MgAl₂Se₄ (#121), +3% biaxial strain in the (001) plane; LDA; static k value 8.6
MgZn₃S₄ (#215); M06-HF; theoretical min. direct gap 8.440 eV [experiment: Zn0.75Mg0.25S (alloy, P63mc): band gap 3.95 eV (film, 300 K, optical transmission)]
2H-tungsten diselenide, +2.25% biaxial strain in the (0001) plane; r2SCANh; theoretical band-gap energy 1.32 eV [experiment: unstrained WSe2 (2H, P63/mmc): band gap 1.2 eV (bulk, indirect)]
HfRuRhAl (F-43m); PBEsol; V/N 14.9 Å³ per atom
hexagonal boron nitride, +2.4% shear strain between [11-20] and [0001]; HSE12s; theoretical min. direct gap 6.154 eV [experiment: BN (hexagonal (h-BN), P63/mmc): smallest direct gap 6.4 eV (film, 300 K, photocurrent spectroscopy)]
LuZrGe (#129), on the lattice of ScZrGe; r2SCAN; ab-plane electron-phonon resistivity at 300 K 34.97 μΩ cm; phonon contribution to the c-axis resistivity at 300 K 78.01 μΩ cm; electron-phonon coupling parameter 0.410; electronic MFP λ_e (T = 300 K) 4.759 nm
LuZnPO (#166), on the lattice of LaZnPO; PBEsol; lowest zone-center optical phonon frequency (negative if imaginary) 55.07 cm⁻¹
Nb₅VSn₂ (#115); TM; D(E) averaged from about 0.2 eV below to about 0.2 eV above E_F 1.491 states/eV per atom
Ba₄AsBr₄Cl (#71); optB86b-vdW (remark: doubtful: it includes the strain energy of another functional's geometry); formation energy referenced to the Immm phases of Ba₄AsBr₅ and Ba₄AsCl₅ 4.841 meV/atom
TiZr₃SSe₇ (#156); r2SCAN+D3(BJ); density 5.167 g/cm^3; mean NN distance 2.635 Å; cell length a 3.717 Å; cell parameter along the c axis 24.34 Å; ⟨d⟩ from the Ti site to its 6 NNs 2.587 Å
HfIn₆ (#225); LDA; V/N 23.7 Å³ per atom
calcium peroxide (#63), +1.5% biaxial strain in the (001) plane; r2SCAN; V/N 14.4 Å³ per atom
HfMoSi₂C₄ (#156); r2SCAN; E_f 0.00 eV/atom
magnesium tin nitride (#122); PBEsol; B_0 128 GPa
C₄SiGe₃ (#160); GFN1-xTB (tight binding); V/N 13.1 Å³ per atom
NaK2Br3 (I4/mmm); r2SCAN (remark: without LO-TO splitting); highest optical phonon frequency at Γ 140 cm⁻¹
TaNb₂Au₃ (#123), on the lattice of TaNb2Rh3; PBEsol; ρ_0λ along c 16.19 10⁻¹⁶ Ω m²
ZnLi₂SiS₄ (#31); PBEsol; conduction-band effective mass 0.30 m₀
MgZnCdSe₂Te (#8); PET-OMAD-S (machine-learned potential); B_0 47 GPa
CaHfIrAl (#216); PET-MAD-S 1.6 (machine-learned potential); polycrystalline P-wave velocity 4.226 km s⁻¹; transverse wave speed c_T in a polycrystalline solid 2.219 km s⁻¹; Debye temperature from elastic constants 282.7 K
KRbRuS₂Cl₄ (#119); HSE06; theoretical band-gap energy 1.29 eV
YRu₂Ge₂ (#139), on the lattice of CaRu2Ge2; LAK; theoretical band-gap energy 0.00 eV
Mg₃Co₂Cu (#65); PET-OMat-S (machine-learned potential); lowest zone-center optical phonon frequency (negative if imaginary) 69.70 cm⁻¹
CsSrAlI₆ (#149); PBEsol; shear modulus (VRH average) 2.62 GPa; E_Hill 7.17 GPa; c11 16.80 GPa; c12 11.69 GPa; c13 7.01 GPa